| Crystal | Space group | Case | Method | Theoretical band gap [eV] | measured |
|---|---|---|---|---|---|
| IrPt2NiSi2 | R-3m | at 2 GPa | r²SCAN+rVV10 | 0.00 | - |
| AlNi2Hf2 | P4/mbm | +1.6% biaxial strain in the (001) plane, other dimensions held | DFT (PBEsol) | 0.00 | - |
| Ag3TlSe2 | C2/m | -1.6% biaxial strain in the (001) plane | DFT (PBE) | 0.28 | - |
| GaP | R-3m | -0.8% biaxial strain in the (10-10) plane | DFT-LDA | 0.64 | unstrained GaP (F-43m): band gap 2.2 eV |
| MoRe2O9 | P4/mmm | - | HSEsol | 0.00 | - |
| Cd5MgS3Te3 | Pm | +3.6% biaxial strain in the (001) plane, other dimensions held | WC | 0.49 | - |
| Al2PI | P-6m2 | - | vdW-DF-cx | 0.00 | - |
| cubic GaN | - | +3% uniaxial strain along [111] | HSE06@PBE | 2.49 | unstrained GaN (zincblende, F-43m): band gap 3.3 eV (low temperature) |
| Pb2ScNbO6 | Amm2 | on the lattice of Pb2InNbO6 | HSE06 hybrid DFT | 3.90 | unstrained Pb2ScNbO6 (alloy, Pm-3m): band gap 3.2 eV (optical absorption edge) |
| CoRu2Hf3As3 | Amm2 | +1.5% biaxial strain in the (001) plane | DFT (PBE) | 0.00 | - |
| wurtzite SiC | - | -0.8% biaxial strain in the (10-10) plane | GFN1-xTB (tight binding) | 2.69 | unstrained SiC (2H, P63mc): band gap 3.3 eV (indirect) |
| PtNbSe4 | P2/m | at 4 GPa | GFN1-xTB (tight binding) | 0.00 | - |